DFT results

Compound	Symmetry	System	measured	Theory	Calculated electronic band gap [eV]
(100) In3PAs2 surface	Imm2	t_film = 6.4 Å	bulk In3PAs2 (alloy, F-43m): band gap = 0.7 eV (0 K, transmission edge and photoluminescence)	hybrid DFT (HSE06)	1.08
baddeleyite-type TiO2	P21/c	(100) surface, 14.1 Å film	bulk TiO2 (tetragonal): band gap = 3.1 eV	HSEsol	3.70
HfZrTi2Si4	Pm	-	-	DFT-PBEsol	0.00
(010) MoAg surface	P21/m	t_film = 12.3 Å	-	DFT-PBE	0.00
Al8P4SbAs3	R3m	-	-	PBE0@PBE	2.13
(110) LiMg2Pt surface	Fm-3m	t_film = 11.3 Å	-	DFT (r2SCAN)	0.00
WP	-	(11-20) slab, thickness ≈ 10 Å	-	DFT-PBEsol	0.00
CoNiGe2	Pmn21	(010) surface, 21.3 Å film	-	DFT (r2SCAN)	0.00
ZrO2	-	(100) slab, ca. 8 Å thick, outermost oxygen exchanged for selenium	-	SCAN	2.20
InGaAl2O6	R3	-	-	RPBE+D3	2.97
(010) In2AlPAs2 surface	Cm	t_film = 4.1 Å	-	hybrid DFT (HSE06)	2.41
(010) Cd2ZnS2Se surface	Imm2	t_film = 8.3 Å	-	GLLB-SC	2.76
(0001) corundum-type In2O3 surface	R-3c	t_film = 7.4 Å	bulk In2O3 (corundum type, R-3c): band gap = 3.0 eV (approximate)	HSE06@PBE	2.85
Lu2SO2	Ima2	-	Lu2SO2 (P-3m1): band gap = 4.48 eV (powder, diffuse reflectance)	HSE06@PBE	3.30
BiSb3SeTe5	Cm	isolated sheet, 1 layer thick	-	PBE+D3	0.67
CaF2	-	(010) slab, thickness ≈ 7 Å	-	HSEsol	8.43